{"compound": "BaV2F6", "space_group": "P-31m", "system": "(11-20) facet, 11.0 Å thick", "method": "DFT (r2SCAN)", "remark": "not the ground state", "IP [eV]": 3.25}
{"compound": "wurtzite cadmium selenide", "space_group": "P63mc", "system": "(10-10) facet, 11.2 Å thick", "method": "DFT (PBEsol)", "IP [eV]": 5.69, "measured": "CdSe (P63mc): ionisation energy = 6.62 eV (photoemission)"}